Calculated properties

With r2SCAN+rVV10, we obtain for mercury chromite in #227 a volume per atom of 11.6 Å³ per atom. Experimentally, HgCr2O4 (Fd-3m) has a volume of 11.53 Å³/atom (293 K, diffraction).
With r2SCAN+rVV10, we obtain for K₂FeSe₂ in #72 a ρ_calc of 3.43 g/cm3, a decomposition energy ΔEd (compound minus competing phases) of 5 meV/atom and a crystal binding energy relative to isolated atoms of 3.48 eV atom⁻¹.